Computed values

formula, symmetry, case, theory, remark, result, lab value
hcp Ag, P63/mmc, -, SevenNet-l3i5 (machine-learned potential), -, volume 18.1 Å³/atom, volume 17.81 Å³/atom (diffraction)
zinc-blende CuCl, F-43m, started as R3m, PBEsol+D3(BJ), -, bulk modulus 67 GPa, bulk modulus 39.3 GPa (sphalerite)
ordered Sn₀.₀₆₂₅Si₀.₄₃₇₅Ge₀.₅, "Cm, no. 8", -2.4% biaxial strain in the (100) plane, MACE-MPA-0 (machine-learned potential), -, volume 21.7 Å³/atom, -
ordered Ga₀.₅Al₀.₅N, "P3m1, no. 156", P3m1 order with 33% unlike pairs, DFT-r2SCAN, doubtful: it includes the strain energy of another functional's geometry, formation energy -1.10 eV/atom, -
TaTiCN, "P4/mmm, no. 123", +3.6% shear strain between [001] and [100], DFT-r2SCAN, -, mean distance to the nearest neighbour 2.179 Å; shortest distance from C to its first shell of neighbours 2.179 Å; longest distance from C to its first shell of neighbours 2.189 Å, -
CsCNS, "Pnma, no. 62", +1.2% shear strain between [010] and [001], PBEsol+D3(BJ), -, shear stress 0.028 GPa, -
ordered Ge₀.₂Si₀.₈, "R3m, no. 160", +1.5% biaxial strain in the (0001) plane, DFT-PBEsol, -, strain normal to the (0001) plane -0.619 %, -
Ge₂SbInTe₅, "P3m1, no. 156", P3m1 order with 40% unlike pairs, rVV10, -, density of states within about 0.4 eV of the Fermi level 0.268 states/eV per atom; energy relative to the P3m1 order with 20% unlike pairs -1.645 meV/atom, -
ordered Hf₀.₂₅Zr₀.₇₅S₂, "P4̄m2, no. 115", -, vdW-DF, -, lowest optical phonon at the zone centre (negative if imaginary) -79.77 cm⁻¹, -
HfTaC₂, "P4̄m2, no. 115", -1% biaxial strain in the (100) plane, DFT-PBEsol, -, volume 14.4 Å³/atom, -
layered perovskite Sr₂MoO₄, "I4/mmm, no. 139", at 4 GPa, DFT-PBEsol, -, lattice constant a 3.850 Å; lattice constant c 12.71 Å; density 5.908 g/cm³; mean distance to the nearest neighbour 2.100 Å; shortest distance from O to its first shell of neighbours 1.925 Å; longest distance from O to its first shell of neighbours 2.088 Å, "Sr2MoO4 (K2MgF4 type, I4/mmm) at ambient pressure: a = 3.92, c = 12.84 Å"
Ru₉Rh, "P6̄m2, no. 187", "+2.4% biaxial strain in the (0001) plane, other dimensions held", PET-OMat-S (machine-learned potential), -, "energy relative to the unstrained cell 31.85 meV/atom; mean in-plane stress, positive in tension 14.29 GPa", -
BaFe₂S₃, "Cmcm, no. 63", -, CHGNet 0.3.0 (machine-learned potential), -, volume 20.9 Å³/atom, volume 21.70 Å³/atom (diffraction)
Pb₂SnSe₂Te, "I4mm, no. 107", -0.75% uniaxial strain along [100], DFT-PBEsol, -, "energy relative to the unstrained cell 0.283 meV/atom; uniaxial stress, positive in tension -0.397 GPa", -
TaS₂ (tantalum disulfide), -, two-dimensional crystal, DFT-PBE, without LO-TO splitting, highest zone-center phonon 386 cm-1, -
Li₃Zn, "Fm3̄m, no. 225", -, PET-OMAD-S (machine-learned potential), -, lowest optical phonon at the zone centre (negative if imaginary) 180.7 cm⁻¹, -
ScTaO₄ (scandium tantalate), "P4̄m2, no. 115", -, DFT-PBEsol, -, hole mass (harmonic mean over directions) 1.235 m_e, -
CoNiRuSi₆, "Imm2, no. 44", -, revPBE, -, volume 14.0 Å³/atom, -
RbAgBr₂, "P3̄m1, no. 164", -, DFT-PBEsol, without LO-TO splitting, highest zone-center phonon 122 cm-1, -
MnWF₆, "R3̄, no. 148", -, DFT-PBE, -, formation energy -2.36 eV/atom, -
half-Heusler yttrium palladium bismuthide, -, +3% uniaxial strain along [110], BLYP, -, computed band gap 0.00 eV, "unstrained YPdBi (F-43m): band gap 0.1 eV (4.6 K, scanning tunnelling spectroscopy)"
GaBPAs, "P3m1, no. 156", -0.8% biaxial strain in the (0001) plane, DFT-r2SCAN, -, "density of states within about 0.2 eV of the Fermi level 0.042 states/eV per atom; energy relative to the unstrained cell 1.664 meV/atom; mean in-plane stress, positive in tension -1.902 GPa", -
HfSnO₄, "Cmmm, no. 65", at 2.5 GPa, DFT-PBEsol, -, longest distance from Hf to its first shell of neighbours 2.070 Å; change in volume -1.171 %, -
SnC8Si, P1, P1 order with 60% unlike pairs, PET-OMat-S (machine-learned potential), -, energy relative to the Cm order 38.94 meV/atom, -